| formula | space group | case | theory | remark | result | measured |
|---|---|---|---|---|---|---|
| Hf₂Zr₂Se₅Te₃ | Pm, monoclinic | - | PBE+D3(BJ) | - | formation energy -1.15 eV per atom | - |
| ordered Hf₀.₅Zr₀.₅S₂ | P4̄m2, tetragonal | - | PBE | doubtful | mean electronic dielectric constant ε_∞ 12.83; orientationally averaged refractive index in the long-wavelength limit 3.583 | - |
| Mg₂CdZnO₄ | Pm, monoclinic | under +1.12% shear between [001] and [010] | AM05 | doubtful | harmonic average of the effective mass of holes over crystal directions 0.729 m_e | - |
| HfZrSnSiO8 | Pmmm | - | PBEsol | - | electron effective mass m* 0.48 m_e | - |
| GeBi₂Te₄ | R3̄m, rhombohedral | - | rVV10 | without LO-TO splitting | maximum zone-center phonon frequency (no LO-TO splitting) 140 cm-1 | highest zone-centre phonon = 159.8 cm⁻¹ (single crystal, 4 K, Raman scattering) |
| HfSnO₄ | Cmmm, orthorhombic | ε_[001] = -2.4%, uniaxial | PET-MAD-S 1.6+D3(BJ) (machine-learned potential) | without LO-TO splitting | maximum zone-center phonon frequency (no LO-TO splitting) 792 cm-1 | - |
| ordered Hf₀.₃₇₅Ti₀.₆₂₅Si | Pmm2, orthorhombic | at p = 5 GPa | PBEsol | - | theoretical energy gap 0.00 eV | - |
| cubic BAs | F4̄3m, cubic | (001) plane strained biaxially by -0.5% | PBE | - | density 5.135 g cm⁻³; mean NN distance 2.080 angstrom; distance from boron to the closest atom in its first coordination shell 2.080 angstrom; maximum distance from B to its first-shell neighbors 2.080 angstrom; strain perpendicular to the (001) plane 0.243 % | unstrained BAs (F-43m): density = 5.22 g/cm³ |
| ZrTa₂IrSi₄ | Pm, monoclinic | - | r2SCAN | - | DOS near E_F (about ±0.2 eV) 0.451 states/eV per atom | - |
| MoCo₂Al | P4/mmm, tetragonal | lattice fixed to that of TiCo₂Al | PBEsol | doubtful | Debye characteristic temperature from elastic data 422.0 K | - |
| InSe | R3m | -0.75% biaxial strain in the (0001) plane | CHGNet 0.3.0+D3(BJ) (machine-learned potential) | without LO-TO splitting | maximum zone-center phonon frequency (no LO-TO splitting) 163 cm-1 | unstrained InSe (gamma (layered), R3m): highest zone-centre phonon = 227 cm⁻¹ (Raman) |
| spinel Mg₂SiO₄ | - | ε_[001] = +2%, uniaxial | PBE+D3(BJ) | - | theoretical energy gap 4.93 eV | unstrained Mg2SiO4 (forsterite, Pnma): band gap = 8.4 eV (single crystal) |
| Li₂PbNAs | P4/mmm, tetragonal | (001) plane strained biaxially by +0.5% | MACE-MPA-0 (machine-learned potential) | - | lowest optical phonon frequency at Γ (imaginary shown as negative) -56.13 cm-1 | - |
| La2BiAlO6 | I4/m | - | PBEsol | - | average volume per atom 13.4 Å³/atom | - |
| Fe₃PtNi₄ | R3̄m, rhombohedral | (0001) plane strained biaxially by +0.75% | PBEsol | - | strain perpendicular to the (0001) plane -0.418 % | - |
| half-Heusler HfNiSn | F4̄3m, cubic | - | revPBE | without LO-TO splitting | maximum zone-center phonon frequency (no LO-TO splitting) 218 cm-1 | - |
| YSc₃InN₅ | R3m, rhombohedral | - | r2SCAN | - | electron effective mass m* 0.39 m_e | - |
| PtNiAl₂ | P4/mmm, tetragonal | under +1.12% shear between [010] and [001] | optB88-vdW | without LO-TO splitting | maximum zone-center phonon frequency (no LO-TO splitting) 371 cm-1 | - |
| Sr₂NbRuO₆ | I4/m, tetragonal | - | HSE06 | - | maximum local spin moment 0.828 μ_B | - |
| ordered CdS₀.₈₇₅Se₀.₁₂₅ | P3m1, trigonal | - | LDA | - | harmonic average of the effective mass of holes over crystal directions 0.328 m_e | - |
| GeSi5C6 | P3m1 | - | HSE06@PBE | - | theoretical E_g (direct) 4.112 eV | - |
| LiCaInF₆ | P3̄1c, trigonal | lattice fixed to that of LiCaGaF₆ | PBE0@PBE | - | theoretical energy gap 8.73 eV | - |
| LuTaO₄ | P4̄m2, tetragonal | - | HSE06@PBE | - | theoretical energy gap 4.52 eV | - |
| ordered Si₀.₅Ge₀.₅C₇ | Imm2, orthorhombic | (001) plane strained biaxially by +1.5% | PBEsol+D3(BJ) | - | theoretical E_g (direct) 1.577 eV | - |
| Au₂Ga₂S₃Se | Pm, monoclinic | - | PET-MAD-S 1.6 (machine-learned potential) | - | lowest optical phonon frequency at Γ (imaginary shown as negative) 61.17 cm-1 | - |
| TiPtS₄ | P2/m, monoclinic | - | rev-vdW-DF2 | - | average volume per atom 18.9 Å³/atom | - |
| Mo6IrPt | Pm-3 | - | MACE-MPA-0 (machine-learned potential) | - | formation energy -0.12 eV per atom | - |
| LiInBr2I2 | P2/m | - | r²SCAN+D4 | - | theoretical E_g (direct) 2.034 eV | - |
| VSbO5 | Amm2 | +6.75% shear strain between [001] and [010] | SCAN | - | theoretical E_g (direct) 1.711 eV | - |
| InGaAlP₃ | Imm2, orthorhombic | +3% equibiaxial strain in (001), other strain components zero | PBEsol | without LO-TO splitting | maximum zone-center phonon frequency (no LO-TO splitting) 396 cm-1 | - |
| CoPt₂NiSi₄ | Pm, monoclinic | at p = 3 GPa | MACE-MPA-0 (machine-learned potential) | - | average volume per atom 13.3 Å³/atom | - |
| MgAl₂Se₄ | - | freestanding sheet | PBEsol | - | mean NN distance 2.399 angstrom; thickness between the outermost atoms 9.596 angstrom; cell parameter a 3.869 angstrom; mean distance d_avg of the 4 nearest atoms from the Al site 2.434 angstrom | - |